Simulation summary

ZnCdS2 (space group #160) by DFT (PBE) → calculated direct gap Eg,dir 1.267 eV
Nb5TaP6 (space group #44), +2.4% biaxial strain in the (010) plane by PET-OMAD-S (machine-learned potential) → strain-induced change in total energy 14.06 meV/atom, avg. in-plane stress (+ = tension) 5.995 GPa
cubic titanium(II) hydride by WC → average electron speed at the Fermi level 1.946 10⁵ m/s
In5CuSe8 (space group #216) by optB88-vdW → electronic DOS in a window of about ±0.4 eV centered on the Fermi energy 0.306 states/eV per atom
tetragonal bismuth(III) oxyiodide, +1.6% biaxial strain in the (001) plane by PBE+D3(BJ) → cell volume per atom 24.7 A^3/atom [measured: unstrained BiOI (P4/nmm): volume 24.16 Å³/atom (diffraction)]
Zr2SrBaO6 (space group #123) by DFT (LDA) → electron band mass 0.47 m_e
CaAu5 (space group F-43m), -2% biaxial strain in the (111) plane by DFT (r2SCAN) → electronic DOS in a window of about ±0.2 eV centered on the Fermi energy 0.314 states/eV per atom
AlScN2 (space group #123), at 3 GPa by GW (G0W0@PBE) → calculated direct gap Eg,dir 1.728 eV
BiCl3, sheet by hybrid DFT (HSE06) → calculated band gap Eg 4.32 eV
Co6Cr6C (space group #227) by DFT (PBE) → calculated band gap on the k-point mesh, which may exceed the true gap (0 if below 0.1 eV) 0.00 eV
fcc palladium, +1% biaxial strain in the (001) plane by MEAM (force field) → strain-induced change in total energy 1.248 meV/atom, avg. in-plane stress (+ = tension) 1.323 GPa
Al2PAs (space group #160) by DFT (PBE) → cell volume per atom 22.2 A^3/atom